Computed values

[HSE] Mg2Pd3Sb (P-3m1), +2.4% biaxial strain in the (0001) plane: volume = 17.1 Å³ per atom
[GGA-PBEsol] ZnBa2NAs (#11) (remark: doubtful): mean clamped-ion dielectric constant = 9.974, lattice thermal conductivity at 300 K, averaged over x, y and z = 2.057 W/(m·K), Tr(κ_L)/3 at 300 K with zero isotopic mass variance = 2.065 W/(m·K), zero-frequency electronic refractive index (directional average) = 3.158
[TPSSh] marcasite-type FeSe2, under 4 GPa pressure: calculated min. direct gap = 1.915 eV
[HSE] CuAlBaAs2 (#119): formation energy per atom = -0.82 eV per atom
[HSE] Mn3MgOTe3 (#5) (remark: doubtful: it includes the strain energy of another functional's geometry): formation energy per atom = -0.81 eV per atom
[HSE] ScInCu2O4 (#12), cell parameters taken from Cu2InAlO4: calculated E_gap = 2.89 eV
[BLYP] NaO (Immm): volume = 14.1 Å³ per atom; vs measured: NaO (P-62m): volume 12.48 Å³/atom (diffraction)
[PET-MAD-S 1.6 (machine-learned potential)] AlGaCuTa (#47): G_H = 72.22 GPa, Hill Young's modulus E_H = 183.0 GPa, Poisson's ratio (Voigt–Reuss–Hill average) = 0.267, polycrystalline longitudinal sound velocity = 4.829 km s⁻¹, transverse sound velocity v_t of the polycrystalline aggregate = 2.723 km s⁻¹, Debye temperature from elastic constants = 369.5 K